crystal	space group	case	functional	theoretical band-gap energy [eV]	measured
Cd1 Cu1 Ga1 Pt1	F-43m	-	PBEsol	0.00	-
IF5	Cmc21	+3% biaxial strain in the (001) plane, other dimensions held	r²SCAN+D3(BJ)	5.34	-
Cd4OS3	Pmn21	-1.5% uniaxial strain along [100]	TM	0.72	-
Pt3 Sb4 Sr2 Zr1	P-4m2	-1.2% equibiaxial strain in (001)	HSE06	0.00	-
FeSi-type RuSi	P2$_{1}$3	under biaxial strain of +1.5% in the (111) plane, other dimensions fixed	HISS	1.00	unstrained RuSi (P213): band gap 0.26 eV (electrical transport)
inverse perovskite Sc$_{3}$InN	-	under biaxial strain of +2.4% in the (111) plane, other dimensions fixed	PBEsol	0.00	-
C4 N5 S3	P-1	-	r²SCAN+D3(BJ)	0.00	-
Co4 Mn1 Pt1	P2/m	-	PBEsol+DMFT	0.00	-
C8H24In2N2	P21/c	-	r²SCAN+D3(BJ)	4.63	-
hexagonal VSi$_{2}$	-	under biaxial strain of +1% in the (11-20) plane, other dimensions fixed	MS-B86bl	0.00	unstrained VSi2 (P6222): band gap 0 eV (a metal, no gap)
CO2	P42/mnm	-	HSE06	8.43	-
Ba2 Bi1 Li2 Sb1	Imma	-	GW (G0W0@r²SCAN)	0.80	-
Re1 S2 Se4 Ta2	P3m1	-	LDA	0.00	-
Br1 Hg1	I4/mmm	lattice parameters set to HgCl values	GW (G0W0@HSE06)	3.37	-
NbSi5C6	P-4m2	-	HLE17	0.00	-
AgC$_{5}$N$_{6}$H$_{3}$	P2$_{1}$/c	-	DD-r²SCANH	3.93	-